- Hf2TiSnS8, ultrathin sheet, +1% in-plane uniaxial strain perpendicular to the shortest lattice vector: DFT (PBE) mean electron mass 0.36 electron masses
- Ca2TiZrO6 (P4/mmm): DFT (PBEsol) (remark: doubtful) hole mass (harmonic mean over directions) 1.281 m_e
- double perovskite MgBa2TeO6: DFT (r2SCAN) shear modulus (Hill average) 79.93 GPa, Young's modulus (Hill average) 197.9 GPa, elastic constant C11 199.9 GPa, elastic constant C12 89.09 GPa, elastic constant C44 102.2 GPa
- Na3As-type rubidium arsenide, -2% (0001) biaxial strain: MACE-MPA-0 (machine-learned potential) volume 42 Å³ per atom
- PtSi (Pmmn), on the lattice of NiSi: DFT (PBEsol) density of states within about 0.2 eV of the Fermi level 0.093 states/eV per atom, shear modulus (Hill average) 147.0 GPa, Young's modulus (Hill average) 406.1 GPa, Poisson's ratio (Hill average) 0.382, longitudinal speed of sound in a polycrystal 6.844 km/s, transverse speed of sound in a polycrystal 2.995 km/s
- Li4SrN2 (I41/amd), -0.5% (001) biaxial strain: PET-MAD-S 1.6+D3(BJ) (machine-learned potential) volume 13 Å³ per atom
- CoAgAl2 (P4/mmm), under uniaxial strain of -1% in the [001] direction: DFT-LDA density of states within about 0.2 eV of the Fermi level 0.487 states/eV per atom, mean Fermi velocity 4.482 10⁵ m/s, spin polarisation near the Fermi level -4.46 %, largest spin moment on one atom 0.308 μB
- ZrMoN2 (R-3m): PET-OMAD-S (machine-learned potential) (remark: without LO-TO splitting) top optical phonon 558 cm⁻¹
- Na2HfMoO6 (R3): LAK (remark: doubtful) mean electron mass 0.68 electron masses
- Hf2ZrC3 (P-3m1), with the lattice vectors of Hf2TiC3: DFT (PBE) density of states within about 0.2 eV of the Fermi level 0.135 states/eV per atom
- CaMnF4 (I4/mcm), +2.4% biaxial strain in the (001) plane: DFT (PBE) net moment 0.8 μB per atom
- Ni2Ge (P63/mmc), -1% biaxial strain in the (0001) plane: BLYP density of states within about 0.2 eV of the Fermi level 0.667 states/eV per atom, energy relative to the unstrained cell 2.405 meV/atom, mean in-plane stress, positive in tension -2.893 GPa
- zirconium nickel tin half-Heusler: GW (G₀W₀@PBE) computed smallest direct gap 1.631 eV [observed: smallest direct gap = 1.0 eV (half-Heusler, single crystal, optical reflectivity with Kramers-Kronig analysis)]
- Co2PAs (P-6m2): DFT (r2SCAN) density of states within about 0.2 eV of the Fermi level 0.546 states/eV per atom, mean Fermi velocity 5.211 10⁵ m/s
- cubic perovskite cesium calcium fluoride, [110], [001] shear strain component = +2.25%: DFT (PBEsol) computed smallest direct gap 7.040 eV
- TiO2(B) (C2/m), -3% biaxial strain in the (001) plane: GFN1-xTB (tight binding) energy relative to the unstrained cell 19.28 meV/atom, mean in-plane stress, positive in tension -10.21 GPa
- Mn3IrN (Pm-3m), (001) biaxial strain, ε_∥ = +1%, ε_⊥ = 0: DFT (PBEsol) (remark: doubtful) density of states within about 0.2 eV of the Fermi level 1.299 states/eV per atom, energy relative to the unstrained cell 4.866 meV/atom, mean in-plane stress, positive in tension 7.820 GPa
- Mg2Cd2ZnHgTe6 (C2), (100) biaxial strain, ε_∥ = +1%, ε_⊥ = 0: CHGNet 0.3.0 (machine-learned potential) energy relative to the unstrained cell 1.473 meV/atom, mean in-plane stress, positive in tension 0.650 GPa
- ZrTiN2 (Cm): DFT-LDA volume 10 Å³ per atom
- lead iodide, ultrathin sheet, biaxially strained in plane by +1%: PBE+D3(BJ) lowest optical phonon at the zone centre (negative if imaginary) 60.99 cm⁻¹
- ScGaN2 (P3m1), at 3 GPa: DFT (PBE) volume 13 Å³ per atom
- ZrTa4W3C8 (R3m), -2.4% (0001) biaxial strain: DFT (PBEsol) lattice constant a 3.061 Å, lattice constant c 62.69 Å, density 14.33 g/cm³, mean distance to the nearest neighbour 2.179 Å, shortest distance from W to its first shell of neighbours 2.147 Å, longest distance from W to its first shell of neighbours 2.200 Å
- orthorhombic NiGe (Pnma), +1.5% shear strain between [100] and [010]: DFT (PBEsol) density of states within about 0.2 eV of the Fermi level 0.330 states/eV per atom
- InCrO3 (Pna21), (100) biaxial strain, ε_∥ = +2.4%, ε_⊥ = 0: DFT (PBE) mean electron mass 0.34 electron masses
- Sr2HfZrO6 (P4/mmm), with the lattice vectors of Ba2HfZrO6: DFT (r2SCAN) mean electron mass 0.55 electron masses
- SnGeO4 (P21/c), -1% (001) biaxial strain: vdW-DF2 (remark: doubtful: the gap is so narrow that the bands may be crossed or inverted) computed band gap 0.1 eV
- RuNi3Ge4 (Pm): SevenNet-0 (machine-learned potential) (remark: doubtful: it relaxed to a cell whose proportions differ from the given one's by over 8%) bulk modulus 134 GPa
- Hg5Se2Te3 (C2), -1.5% (001) biaxial strain: DFT (PBE) longest distance from Hg to its first shell of neighbours 2.876 Å, strain normal to the (001) plane 1.742 %
- Zn5Se2Te3 (I-4m2): RPBE mean electron mass 0.08 electron masses
- WMoAgAl5 (P4/mmm): optB88-vdW density of states within about 0.2 eV of the Fermi level 0.191 states/eV per atom
- Ti3Ta3Al2C4 (P3m1): SevenNet-l3i5 (machine-learned potential) volume 13 Å³ per atom
- EuGe2-type calcium disilicide, -2.25% (11-20) biaxial strain: DFT (r2SCAN) density of states within about 0.2 eV of the Fermi level 0.171 states/eV per atom, mean Fermi velocity 6.621 10⁵ m/s, mean in-plane stress, positive in tension -2.897 GPa